Formula; Symmetry; Case; Functional; Remark; Result; experiment
rutile-type ZrO2; P42/mnm; -; SevenNet-l3i5+D3(BJ) (machine-learned potential); -; atomic volume 13 A^3/atom; ZrO2 (P21/c): volume = 11.88 Å³/atom (diffraction)
Mo2Nb3TiC3; P3m1; Ta dopant on a Ti site (TaTi), substituted fraction x = 1/4; LDA; -; N(E) within ~0.4 eV of EF 0.506 states/eV per atom; -
PdCoSi2; P21; (100) slab, 13.9 Å thick; PBE; -; calculated band gap 0.0 eV; -
GaAlAsSb; P3m1; O substituting for As (next to 4 Al), 25% O; HSEsol; doubtful; "net spin magnetic moment per cell 0.121 μ_B; largest single-site spin moment (m_max) 0.016 μ_B"; -
TiHf5N6; P-3m1; -; r2SCAN; -; "C33 458.0 GPa; C44 206.7 GPa; Voigt-Reuss-Hill Poisson ratio ν_VRH 0.244"; -
AlBN2; Cm; neutral O interstitial, 32-atom cell; HSE06@PBE; -; "calculated largest energy gap near the Fermi level 3.505 eV; calculated energy gap between occupied and unoccupied states 3.505 eV"; -
HfTiZr2O8; Fmm2; F substituting for O (4-fold site), 1 in 16; HSEsol; -; "calculated largest energy gap near the Fermi level 2.921 eV; calculated energy gap between occupied and unoccupied states 2.011 eV; net spin magnetic moment per cell 1 μ_B; largest single-site spin moment (m_max) 0.875 μ_B"; -
Sr; -; (10-10) thin film, around 11 angstroms thick, outermost strontium swapped out for magnesium; PBEsol; -; "mean nearest-neighbour distance 3.673 angstrom; thickness between the outermost atoms 6.721 angstrom; nearest-neighbour distance from a substitution site to the rest of the slab 3.483 angstrom"; -